Simulation summary

We ran r²SCAN on ZrSiO<sub>4</sub> [P2<sub>1</sub>/c, monoclinic] and found that its average volume per atom is 10.1 Å^3/atom. Experiment gives ZrSiO4 (I41/amd) a volume of 10.94 Å³/atom (diffraction).
When Ca<sub>2</sub>InVO<sub>6</sub> [P4/mmm, tetragonal] is calculated with rSCAN (remark: doubtful: it includes the strain energy of another functional's geometry), the formation energy from the elements is -2.51 eV atom⁻¹.